First-principles data

## PdPt3 (Pm-3m), (111) surface, 4.6 Å film
PBE results
calculated band gap: 0.00 eV

## Mg3Al2Si3N8 (No. 6)
PBEsol results
calculated band gap: 2.63 eV

## rock-salt lithium chloride (No. 225), (001) surface plane, 7.6 Å thick
HSEsol results
calculated band gap: 7.00 eV
lab value: bulk LiCl (NaCl structure, Fm-3m): band gap = 9.4 eV

## fluorite-type AuIn2, (111) surface plane, 15.1 Å thick
PBE results
calculated band gap: 0.00 eV
lab value: bulk AuIn2 (Fm-3m): band gap = 0 eV (a metal, no gap)

## GeBi2Se2Te2 (No. 160), two-dimensional structure, 1-layer-thick film
HSE03 results
calculated band gap: 0.64 eV

## Mo2Cr intermetallic (No. 139), (110) surface plane, 10.9 Å thick
rVV10 results
remark: doubtful
calculated band gap: 0.00 eV

## Ga2Al2Sb3As (No. 6)
r2SCAN results
calculated band gap: 0.43 eV

## vanadium disulfide (No. 164), two-dimensional structure, 1-layer-thick film
PBEsol results
calculated band gap: 0.00 eV